| Formula | Symmetry | Functional | Remark | Magnetization M [μ_B/atom] | experiment |
|---|---|---|---|---|---|
| tetragonal Ba₂GaO₃Cl | P4/nmm | DFT-r2SCAN | - | 0.0 | - |
| Sc2O3 | Pbcn | DFT-PBE | - | 0.0 | - |
| RbFe2Br2F5 | I4/mmm | r2SCAN+rVV10 | - | 0.0 | - |
| rhombohedral LaAc₃Te₆ | R-3c | r2SCAN+D4 | - | 0.0 | - |
| tetragonal BaCu₂S₄ | P4₂/mnm | DFT-r2SCAN | - | 0.0 | - |
| rhombohedral Ba₂SeI₂ | R-3m | DFT-r2SCAN | - | 0.0 | - |
| Cu6TiWS8 | F-43m | DFT-r2SCAN | - | 0.0 | - |
| triclinic BaFe(SO₄)₂ | P-1 | r2SCAN+U | the magnetic order is undecided | 0.0 | - |
| tetragonal Cs₃MnFe₂O₆ | I-42d | r2SCAN+U | - | 0.0 | - |
| cubic YHO | F-43m | DFT-r2SCAN | - | 0.0 | - |
| tetragonal AcBiPo | I4/mmm | r2SCAN+rVV10 | - | 0.0 | - |
| trigonal La₃Ni₂TaO₉ | P-3m1 | r2SCAN+U | - | 0.0 | - |
| tetragonal AcZn₂Ge₂ | I4/mmm | r2SCAN+rVV10 | - | 0.0 | - |
| AgAsSe2 | R-3m | DFT-r2SCAN | - | 0.0 | - |
| orthorhombic ThNi₃Pt₂ | Cmmm | DFT-r2SCAN | - | 0.2 | - |
| ScVAl4 | F-43m | DFT-r2SCAN | - | 0.2 | - |
| hexagonal Dy₃NiAl₃Si₂ | P-62m | DFT-PBE | 4f moments left out | 0.0 | - |
| NiAs-type CrTe | P63/mmc | DFT-PBE | - | 1.9 | saturation moment per atom 1.15 μB (NiAs-type hexagonal, 2 K, vibrating sample magnetometry) |
| orthorhombic Ca₂TiS₄ | Cmmm | DFT-r2SCAN | - | 0.0 | - |
| Li5DyS4 | R-3m | DFT-r2SCAN | 4f moments left out | 0.0 | - |
| monoclinic HgPtS₂ | P2₁/c | DFT-r2SCAN | - | 0.0 | - |
| MnGa4P5 | I-4 | DFT-r2SCAN | - | 0.4 | - |
| AuO2 | P2/m | DFT-r2SCAN | - | 0.0 | - |
| trigonal Th₂AsON | P3m1 | DFT-r2SCAN | - | 0.0 | - |
| cubic Mg₂RuZn | F-43m | DFT-r2SCAN | - | 0.0 | - |
| monoclinic K₂C₃O₇ | P2₁ | DFT-r2SCAN | - | 0.0 | - |
| orthorhombic AgCl₂ | Pnnm | DFT-r2SCAN | - | 0.3 | - |
| tetragonal W₄MoRe₃ | P-4m2 | DFT-PBE | - | 0.0 | - |
| cubic RuBe₃ | Pm-3m | DFT-r2SCAN | - | 0.0 | - |
| monoclinic Na₅Fe₄O₉ | C2/m | r2SCAN+U | - | 0.1 | - |
| tetragonal ZrMn₄As₂ | P4₂/mnm | DFT-r2SCAN | - | 0.0 | - |
| monoclinic Ni₇Ti₂O₁₁ | C2/m | r2SCAN+U | the magnetic order is undecided | 0.1 | - |